First-principles data

Formula & Space group & System & Functional & Remark & Result & experimental value \\
\hline
tetragonal Eu$_2$AsSe & P4/mmm, tetragonal & - & r2SCAN+rVV10 & - & magnetic moment per atom 3.3 μ_B/atom & - \\
tetragonal ZrNb$_4$Sn$_2$Si & I4/mcm, tetragonal & - & PBEsol & - & formation enthalpy -0.4 eV/atom & - \\
HO–Si(NH)–O–Si–SH dimers at +1.5% strain & - & - & PBE & - & strain plus steric repulsion energy 0.50 eV per dimer & - \\
NiO/MgO/MgO/Au(100) under 2% compressive strain & - & - & our DFT code (PBE) & - & φ 4.55 eV; ordering energy E$_{ord}$ 113 meV; film force per width F/w -5.35 N/m; separation work 0.475 J m-2 & - \\
Si: silicon with 3 O added and 1 Si removed, structure 7234ec & - & - & our DFT code (PBEsol) & - & ΔE vs. initial structure -0.59 eV & - \\
Gd2RuPd & Fm-3m & (110) surface & RPBE & - & energy of nitrogen adsorption with the revised Perdew–Burke–Ernzerhof (RPBE) functional -0.69 eV & - \\
antifluorite PtK$_{2}$Cl$_{6}$ & - & - & r2SCAN+rVV10 & - & average volume per atom 25 Å³ per atom & volume 25.00 Å³/atom (20 K, diffraction) \\
hexagonal W$_3$MoC$_4$ & P$\bar{6}$m2, hexagonal & - & r2SCAN & - & formation enthalpy -0.2 eV/atom & - \\
orthorhombic RhPtGe(001) surface & Pnma, orthorhombic & - & r2SCAN & - & surface formation energy 1.6 J m-2 & - \\
scheelite-type CsReO$_4$ & - & - & r2SCAN & - & magnetic moment per atom 0.0 μ_B/atom & - \\
Mg2Ni5CuB & I4mm, tetragonal & (110) surface, ISPIN = 1 & r2SCAN & - & surface formation energy 2.1 J m-2 & - \\
Sc3Pd & Pnma & - & r2SCAN & - & average volume per atom 22 Å³ per atom & - \\
cubic Li$_3$Pd & Fm$\bar{3}$m, cubic & - & r2SCAN & - & ρ$_{calc}$ 3.65 g cm⁻³; ΔE vs. competing phases 4 meV/atom; E$_{coh}$ 2.47 eV/atom; density of states at the Fermi energy 0.25 per eV per atom & - \\
half-Heusler LaPdBi(100) surface & - & - & r2SCAN & - & surface formation energy 0.8 J m-2 & - \\
Al-doped 4H-SiC (10^17.7 cm⁻³) grown at 1600 °C with an anion share of 1 & - & - & VASP (PBEsol with hybrid band edges) & - & base-10 logarithm of the hole concentration per cm³ 15.69; compensating charge density (log10 of the value in cm⁻³) 12.76; chemical potential excess over saturation -1.18 eV & - \\
SnS:Na (N_Na = 10^19.7 cm⁻³, T$_{growth}$ = 300 °C, anion share = 1) & - & - & our DFT code (r2SCAN) & an upper limit & compensating charge density (log10 of the value in cm⁻³) 12 & - \\